Calculated properties

| Compound | expt. | Theory | Cell volume per atom [A^3/atom] |
|---|---|---|---|
| sphalerite-type CdSe | CdSe (P63mc): volume = 28.05 Å³/atom (diffraction) | HSE06+D3 | 27.7 |
| berthierite (FeS4Sb2) | volume = 21.77 Å³/atom (diffraction) | PBE+D3 | 19.0 |